## MgPd2In in Fm-3m
PET-OMat-S (machine-learned potential) results
V/N: 17.1 Å^3/atom

## Rh in Fm-3m, at 5 GPa
MEAM (force field) results
V/N: 13.5 Å^3/atom
experiment: Rh (Fm-3m) at ambient pressure: volume 13.75 Å³/atom (diffraction)

## Zr5C2N3 in R-3m, rhombohedral, +2.4% biaxial strain parallel to (0001)
SevenNet-l3i5 (machine-learned potential) results
V/N: 13.0 Å^3/atom

## ordered SnS1.25Se0.75 in P3m1, trigonal, +3% biaxial strain parallel to (0001)
DFT-LDA results
V/N: 23.4 Å^3/atom

## Ba3SnNb2O9 in P-3m1
DFT (PBEsol) results
V/N: 15.3 Å^3/atom

## LaYAl2O6 in R32, rhombohedral, +1.6% biaxial strain parallel to (0001)
DFT (PBEsol) results
V/N: 10.7 Å^3/atom

## ZrWAg2S4 in P3m1, trigonal, under 0.5 GPa
PBE+D3(BJ) results
V/N: 18.1 Å^3/atom

## SrLaGaO4 in I4mm
PBE+D3 results
V/N: 13.4 Å^3/atom

## In2GaP3 in Imm2, orthorhombic
PET-OMat-S (machine-learned potential) results
V/N: 24.5 Å^3/atom

## CoMnP in P-62m, hexagonal, input structure: Amm2 (No. 38)
DFT (PBEsol) results
V/N: 10.8 Å^3/atom
experiment: CoMnP (Pnma): volume 11.64 Å³/atom (diffraction)

## Hf2ZrSiO8 in I-4m2
SevenNet-l3i5+D3(BJ) (machine-learned potential) results
V/N: 12.1 Å^3/atom

## CoF2 in P4_2/mnm, tetragonal
DFT (PBEsol) results
V/N: 11.4 Å^3/atom
experiment: volume 11.68 Å³/atom (293 K, diffraction)

## double perovskite Cs2AgInBr6 in Fm-3m, cubic
optB88-vdW results
V/N: 34.6 Å^3/atom

## GeHfO4 in P312
DFT (r2SCAN) results
V/N: 25.1 Å^3/atom
experiment: GeHfO4 (I41/a): volume 10.34 Å³/atom (diffraction)

## zinc-blende GaAs in F-43m, cubic
MS2 results
V/N: 23.0 Å^3/atom
experiment: volume 22.59 Å³/atom (diffraction)

## Hf2CoIr3Si4 in C222, orthorhombic
MACE-MPA-0 (machine-learned potential) results
V/N: 15.0 Å^3/atom

## ordered Ge0.25Si0.75 in P2/m, monoclinic, -1.6% biaxial strain parallel to (100)
SevenNet-0 (machine-learned potential) results
V/N: 20.7 Å^3/atom

## ordered Hf0.4Ti0.6N in Immm, orthorhombic, +0.8% biaxial strain parallel to (001)
DFT (PBEsol) results
V/N: 10.3 Å^3/atom

## CoAuTe4 in P2_1/c, monoclinic
PET-OMat-S (machine-learned potential) results
V/N: 24.4 Å^3/atom

## Al2B4N5As in P3m1, trigonal
PBE+D3(BJ) results
V/N: 10.6 Å^3/atom

## InAl3AsBi3 in Cm, monoclinic, -1.2% biaxial strain parallel to (001)
DFT (r2SCAN) results
V/N: 30.5 Å^3/atom

## hexagonal La2O3, under 9 GPa
DFT (PBE) results
V/N: 15.5 Å^3/atom
experiment: La2O3 (Ia-3) at ambient pressure: volume 18.62 Å³/atom (diffraction)

## L12 Fe3Ni
DFT (PBE) results
V/N: 11.6 Å^3/atom

## SrBeTiPb2 in P4/nmm, tetragonal, -1.5% biaxial strain parallel to (001)
PET-OMat-S (machine-learned potential) results
V/N: 24.4 Å^3/atom

## IrNiSi in Amm2, orthorhombic
MACE-MPA-0 (machine-learned potential) results
V/N: 12.9 Å^3/atom

## InGaTe3 in P6_3/mmc, hexagonal
DFT (PBEsol) results
V/N: 31.3 Å^3/atom

## Mg2YPO6 in Cc
MACE-MPA-0 (machine-learned potential) results
V/N: 11.8 Å^3/atom

## RuMoN2 in R-3m
DFT-LDA results
V/N: 9.6 Å^3/atom

## ordered ZnMnSe0.5Te1.5 in P3m1, trigonal
DFT (PBE) results
V/N: 23.2 Å^3/atom

## ScLuO3 in P3m1, trigonal
DFT (PBEsol) results
V/N: 11.5 Å^3/atom

## FeCo2NiB2 in Cm, monoclinic, +1% biaxial strain parallel to (001)
DFT (PBE) results
V/N: 8.9 Å^3/atom

## InAl2PAs2 in I-4m2, tetragonal, under 2 GPa
DFT (r2SCAN) results
V/N: 23.1 Å^3/atom